Simulation summary

Compound  Space group  System  Theory  Remark  Theoretical E<sub>gap</sub> [eV]  observed
C3 Ge3 Si4  Cm  ε<sub>biax</sub> = +1.5% in the (100) plane, all other strains zero  AM05  -  0.00  -
Cu2 Fe2 Pt3  C2/m  -  DFT-PBEsol  -  0.00  -
Ge2 Hf3  P4/mbm  (001) in-plane biaxial strain of -2.4%  DFT-HSE06  -  0.00  unstrained Ge2 Hf3 (P4/mbm): band gap = 0 eV (metallic, no gap)
Re3 Te8 V1  R-3m  -  PBEsol+DMFT  -  0.00  -
Mn1 Nb5  P4/mmm  -  DFT-PBEsol  -  0.00  -
Ge1 Se1 U1  I4/mmm  -  DFT-HSE06  -  0.00  -
Br3 Cd1  C2  -  DFT-HSE06  -  3.43  -
La3In2Ga  P-3m1  +0.8% biaxial strain in the (11-20) plane  HISS+SOC  -  0.00  -
Ge1 Hg1 Se1  P2<sub>1</sub>/m  -  DFT-r2SCAN  doubtful: it relaxed to a cell whose proportions differ from the given one's by over 8%  0.00  -
chromium hexafluoride (CrF<sub>6</sub>)  R-3  (11-20) in-plane biaxial strain of -0.75%  DFT-HSE06  -  3.38  -
Ca1 Sb1 Se3  R-3  -  HSE06+D3(BJ)  -  2.15  -
As4 Te3  R-3m  (0001) in-plane biaxial strain of -0.8%  DFT (LDA)  -  0.00  -